## ZnO (space group F-43m), (110) surface, 11.5 Å film
PBE+D4 results
electron affinity (EA): 4.92 eV
measured: ZnO (P63mc): electron affinity = 4.2 eV (approximate)

## Hf3ZrS5Se3 (space group Cm), V substituting for Hf (next to 4 S and 2 Se), 1 in 6
DFT-LDA results
net spin magnetic moment per cell: 1.005 μ_B
maximum local spin moment: 1.045 μ_B

## ZrO2 (space group Pca21)
HSE06@PBE results
calculated minimum direct energy gap: 6.022 eV
measured: ZrO2 (monoclinic, P21/c): smallest direct gap = 5.3 eV (electron energy loss spectroscopy)

## Ti₂Pt₂GeSi (space group R3m), point defect V_Ge⁰, supercell size: 24 atoms, reference: pure elements
DFT-LDA results
remark: doubtful: it includes the strain energy of another functional's geometry
formation energy: 4.27 eV

## α-CsCl(1 1 0) (space group Pm-3m), slab thickness = 17.3 Å
WC results
remark: doubtful: it includes the strain energy of another functional's geometry
surface energy: 0.16 J m-2

## Ge₆Si (space group C2/m), point defect Bi_Ge (site 4 of 6), 1/36 substitution
r²SCAN results
calculated widest DOS gap near the Fermi level EF: 0.280 eV
calculated energy gap between occupied and unoccupied states: 0.000 eV

## TaMo (space group Cmmm), Nb substituting for Mo, 12.5% Nb
GGA-PBEsol results
lattice parameter a: 3.213 Å
b-axis length: 4.620 Å
unit-cell parameter c: 4.454 Å
average distance from the dopant site to its 8 nearest neighbors: 2.800 Å
relative change in volume per atom: 0.985 %

## MoSeTe (space group R3m), sheet, 4 layers
r2SCAN+D3(BJ) results
remark: doubtful
work function Φ: 5.63 eV